BaFe2SbAs (I4mm) / PBEsol / electronic density of states near the Fermi level (within about 0.2 eV) 0.779 states/eV per atom / G_H 35.94 GPa / Young's modulus E in the Hill approximation 92.80 GPa / C11 136.6 GPa / C12 46.93 GPa / C13 62.96 GPa
monoclinic SiAs (C2/m), at 6 GPa / DD-PBE0 / theoretical E_gap 0.60 eV [experiment: SiAs (C2/m) at ambient pressure: band gap 1.45 eV (powder, diffuse reflectance)]
LiAuH2 (R-3m), under uniaxial strain of -3% in the [0001] direction / PET-MAD-S 1.6 (machine-learned potential) / mean atomic volume 10.5 Å3/atom
TlIn3H4Se4 (P1) / rVV10 (remark: without LO-TO splitting) / highest optical phonon frequency at Γ 4251 1/cm